DFT results

Cl6 Cu1 K1 Sb1 (P1, no. 1) by r²SCAN+rVV10 -> conduction-band effective mass 49.00 m0
Y5HfSb6 (C2/m) by r²SCAN+rVV10 -> absorptive part ε_2 of the interband dielectric function averaged from 800 to 2500 nm 7.3
Al1 Ni1 Pd1 (P4/nmm, no. 129) by r²SCAN -> elastic shear modulus 30.4 GPa, tensile modulus 86.0 GPa, Poisson's coefficient ν 0.42, density 8.07 g/cc, bulk modulus of elasticity 169 GPa, universal elastic anisotropy index 33
Co1 Mg1 P2 Ru1 (I-4m2, no. 119) by r²SCAN -> free-carrier plasma frequency 3.75 eV, Fermi velocity v_F (rms) 5.18 ×10⁵ m/s, product of resistivity and mean free path 18.8 ×10⁻¹⁶ Ω m², ħω_p,min 3.73 eV, highest plasma frequency ω_p in any direction 3.78 eV, ρλ along the most favorable axis 17.8 ×10⁻¹⁶ Ω m²
Cr3 Ni2 Rh3 (Immm, no. 71) by r²SCAN -> g(E_F) 0.92 per eV per atom
C6H20I4N2O2Pb (P21/c) by r²SCAN+rVV10 -> volume per atom 13 A^3/atom; vs experiment: volume 12.84 Å³/atom (173 K, diffraction)
Ir4 La2 Ni1 Sb3 (P-4m2, no. 115) by r²SCAN -> DOS at the Fermi level (SOC included) 0.39 per eV per atom
Cd2 F8 Pd1 (C2/m, no. 12) by HSE06 -> calculated energy band gap 4.1 eV
Fr1 K1 Po4 (P4/mmm, no. 123) by r²SCAN+rVV10 -> spectral reflectance R(λ) at 450 nm 69 %, spectral reflectance R(λ) at 550 nm 69 %, spectral reflectance R(λ) at 633 nm 69 %, spectral reflectance R(λ) at 650 nm 69 %
GdCo2SiC (Cmcm) by r²SCAN -> free-carrier plasma frequency 2.38 eV, Fermi velocity v_F (rms) 3.01 ×10⁵ m/s, product of resistivity and mean free path 28.7 ×10⁻¹⁶ Ω m², ħω_p,min 1.94 eV, highest plasma frequency ω_p in any direction 2.79 eV, ρλ along the most favorable axis 21.6 ×10⁻¹⁶ Ω m²
I2 Mn1 O6 (P21, no. 4) by r²SCAN -> elastic shear modulus 19.4 GPa, tensile modulus 48.3 GPa, Poisson's coefficient ν 0.24, density 4.84 g/cc, bulk modulus of elasticity 23.0 GPa, universal elastic anisotropy index 3.0; vs experiment: I2 Mn1 O6 (hexagonal): density 4.934 g/cm³ (single crystal, from lattice constants, X-ray diffraction)
Bi1 S2 Y4 (Cmcm, no. 63) by r²SCAN+rVV10 -> volume per atom 25 A^3/atom
Y2Pt3ZnSn4 (P-4m2), 119Sn Mössbauer spectrum by r²SCAN -> average isomer shift relative to CaSnO3 or SnO2 1.53 mm/s
C6H13CdNO9 (P21) by r²SCAN+rVV10 -> bulk elastic modulus 29 GPa
C14H8CuN8 (Cc, no. 9) by r²SCAN+rVV10 -> elastic stiffness constant C11 29.0 GPa, elastic stiffness constant C12 16.6 GPa, elastic stiffness constant C13 12.7 GPa, elastic stiffness constant C22 26.1 GPa, elastic stiffness constant C23 12.5 GPa, elastic stiffness constant C33 16.7 GPa
B1 Hf1 Ru3 (Pm-3m, no. 221) by r²SCAN -> unscreened intraband plasma energy 4.40 eV, lowest plasmon energy 13.58 eV, solar absorptance α_s (opaque) 52 %, T_vis of a 10 nm film 28 %, absorptive part ε_2 of the interband dielectric function averaged from 800 to 2500 nm 18
Ga1 Pd2 Sm1 (Pnma, no. 62) by r²SCAN -> free-carrier plasma frequency 3.29 eV, Fermi velocity v_F (rms) 4.04 ×10⁵ m/s, product of resistivity and mean free path 19.6 ×10⁻¹⁶ Ω m², ħω_p,min 2.92 eV, highest plasma frequency ω_p in any direction 3.87 eV, ρλ along the most favorable axis 14.6 ×10⁻¹⁶ Ω m²
Ba11 O24 Os4 (I41/a, no. 88) by r²SCAN -> first-order pressure coefficient of the electronic gap -1.5 meV/GPa, calculated volumetric deformation potential of the energy gap 0.14 eV, calculated a_V (lowest direct gap) 0.06 eV, volume scaling exponent of the magnetic moment 0.13, bulk modulus of elasticity 91.9 GPa
Ca1 F10 Ti2 (C2, no. 5) by r²SCAN -> first-order pressure coefficient of the electronic gap -0.1 meV/GPa, calculated volumetric deformation potential of the energy gap 0.00 eV, calculated a_V (lowest direct gap) 0.10 eV, bulk modulus of elasticity 18.9 GPa
Ge1 Ir1 Te1 (P21/c, no. 14) by r²SCAN -> principal EFG component V_zz at the Ge site -19.0 ×10²¹ V/m², germanium electric field gradient (EFG) asymmetry parameter 0.38, size of the Ge NMR quadrupolar coupling C_Q 90.1 MHz, highest ν_NQR(Ge) 14.8 MHz, principal EFG component V_zz at the Te site -10.5 ×10²¹ V/m², tellurium electric field gradient (EFG) asymmetry parameter 0.45
Mo4Al3 (I4/mmm) by r²SCAN -> number of electrons in occupied 4d states per Mo atom 5.3, centroid of the occupied Mo 4d PDOS (E_F = 0) -2.44 eV, number of electrons in occupied 3p states per Al atom 2.1, centroid of the occupied Al 3p PDOS (E_F = 0) -3.43 eV
F8 Fe1 Sb2 (P-1, no. 2) by r²SCAN+U+rVV10 shifted to the HSE06 gap -> refractive index at 589 nm for light polarized at 7° to a 1.68, index of refraction at 589 nm for light polarized almost perpendicular to the ac-plane 1.75, refractive index (589 nm, 20° from c) 1.76
Fe2 Li3 O6 Rh1 (C2/m, no. 12) by r²SCAN+U -> volume per atom 9 A^3/atom
Si3 Sr1 Y1 (Cmcm, no. 63) by r²SCAN -> unscreened intraband plasma energy 3.92 eV, minimum principal-axis bare plasma energy ħω_p,min 2.41 eV, lowest plasmon energy 13.78 eV, Q_LSP (−ε′/ε″) at 633 nm 0.37, solar absorptance α_s (opaque) 41 %, T_vis of a 10 nm film 36 %
Al3 Os2 (I4/mmm, no. 139) by r²SCAN -> bulk elastic modulus 220 GPa
In1 Nb8 (I4/mmm, no. 139) by r²SCAN -> Nb 4d partial density of states at the Fermi level per eV per Nb atom 0.94, In 5s partial density of states at the Fermi level per eV per In atom 0.032, In 5p partial density of states at the Fermi level per eV per In atom 0.27
Ca1 Cl9 Cs3 Mg2 (P-3m1, no. 164) by r²SCAN+rVV10 -> average Bader volume of Cs 35.3 Å^3, average Bader volume of Ca 12.6 Å^3, average Bader volume of Mg 5.6 Å^3, average Bader volume of Cl 30.9 Å^3
As1 P2 Sr4 (I-42d, no. 122) by r²SCAN+rVV10 -> g(E_F) 0.91 per eV per atom
B2 Ga1 Sc2 (Cmmm, no. 65) by r²SCAN (remark: metallic, and in good metals electrons carry most of the heat) -> B/G ratio 1.14, longitudinal sound velocity v_L 7.82 km/s, S-wave velocity V_S 4.97 km/s, mean acoustic wave velocity 5.46 km/s, Debye temperature T_D 687 K, minimum phonon thermal conductivity 1.8 W/m-K
Mo1 V3 W1 (C2/m, no. 12) by r²SCAN -> real permittivity ε′ at 633 nm -1.2, ε_2 at 633 nm 27
C15 Laves phase BaPd2 (Fd-3m) by r²SCAN -> g(E_F) 0.19 per eV per atom
C26H38N6S2 (P-1, no. 2) by r²SCAN+rVV10 -> elastic shear modulus 5.4 GPa, tensile modulus 14.2 GPa, Poisson's coefficient ν 0.31, density 1.33 g/cc, bulk modulus of elasticity 11.6 GPa, universal elastic anisotropy index 2.4